Formula	Symmetry	System	Theory	Result	experiment
tetragonal strontium titanate	I4/mcm	Br at the O position (Br(O)) (6-fold site), 1 out of 24	HISS	theoretical widest gap near the Fermi level 3.768 eV; theoretical gap between filled and empty levels 0.000 eV	undoped SrTiO3 (perovskite, I4/mcm): band gap 3.26 eV (single crystal, 3 K, optical absorption)
trigonal Cs₂NaIrCl₆	P3̄m1	Se at the Cl position (Se(Cl)), 1 out of 18	r²SCAN-L	theoretical widest gap near the Fermi level 1.381 eV; theoretical gap between filled and empty levels 0.377 eV	-
monoclinic Ge₂STe	Cc	-	PBEsol	theoretical widest gap near the Fermi level 0.347 eV; theoretical gap between filled and empty levels 0.347 eV	-
SnGe6	P-1	neutral Ge-on-Sn antisite, 28-atom cell	HISS	theoretical widest gap near the Fermi level 0.508 eV; theoretical gap between filled and empty levels 0.508 eV	-
tetragonal Tl₂ZnSiTe₄	I4̄2m	-	HSE06	theoretical widest gap near the Fermi level 0.995 eV; theoretical gap between filled and empty levels 0.995 eV	-
monoclinic Rb₂KTlBr₄	P2/m	neutral vacant Rb site (Va(Rb)) (site 2 of 2), 32-atom simulation cell	HSE06	theoretical widest gap near the Fermi level 4.330 eV; net spin moment of the cell 1 μB; largest spin moment on one atom 0.060 μB	-
reidite (ZrSiO4)	I41/a	-	PBEsol	theoretical widest gap near the Fermi level 4.250 eV; theoretical gap between filled and empty levels 4.250 eV	ZrSiO4 (phase not stated): band gap 6.5 eV
orthorhombic strontium zirconate	Pnma	Ge at the O position (Ge(O)) (site 1 of 2), 1 out of 24	HSE06	theoretical widest gap near the Fermi level 1.931 eV; theoretical gap between filled and empty levels 1.510 eV; net spin moment of the cell 2 μB; largest spin moment on one atom 0.723 μB	-
monoclinic K₂PbZrSe₄	P2/m	As at the Se position (As(Se)) (6-fold site), 1 out of 16	LDA	theoretical widest gap near the Fermi level 0.441 eV; theoretical gap between filled and empty levels 0.000 eV	-
trigonal Cd₂OS	P3m1	neutral vacant O site (Va(O)), 36-atom simulation cell	HSE06	theoretical widest gap near the Fermi level 1.454 eV; theoretical gap between filled and empty levels 1.454 eV	-
gamma-sodium molybdate	-	neutral vacant Mo site (Va(Mo)), 28-atom simulation cell	PBEsol	theoretical widest gap near the Fermi level 3.120 eV; theoretical gap between filled and empty levels 3.120 eV	undoped Na2MoO4 (Fd-3m): optical gap 4.57 eV (absorption edge from [F(R)hv]^2 plot, UV-Vis diffuse reflectance)
monoclinic NaOH	P21/m	-	PBEsol	theoretical widest gap near the Fermi level 2.988 eV; theoretical gap between filled and empty levels 2.988 eV	-
Sn2GeSeTe2	P3m1	neutral Se vacancy (next to 3 Ge and 3 Sn), 48-atom cell	HSE06	theoretical widest gap near the Fermi level 0.314 eV; theoretical gap between filled and empty levels 0.096 eV	-
tetragonal K₂NaSbO₄	I4̄	-	HSE06	theoretical widest gap near the Fermi level 4.525 eV; theoretical gap between filled and empty levels 4.525 eV	-
Ta3N5	Cmcm	-	HSE06	theoretical widest gap near the Fermi level 2.261 eV; theoretical gap between filled and empty levels 2.261 eV	-
In3Ga4As7	R3	-	HSE06	theoretical widest gap near the Fermi level 0.839 eV; theoretical gap between filled and empty levels 0.839 eV	-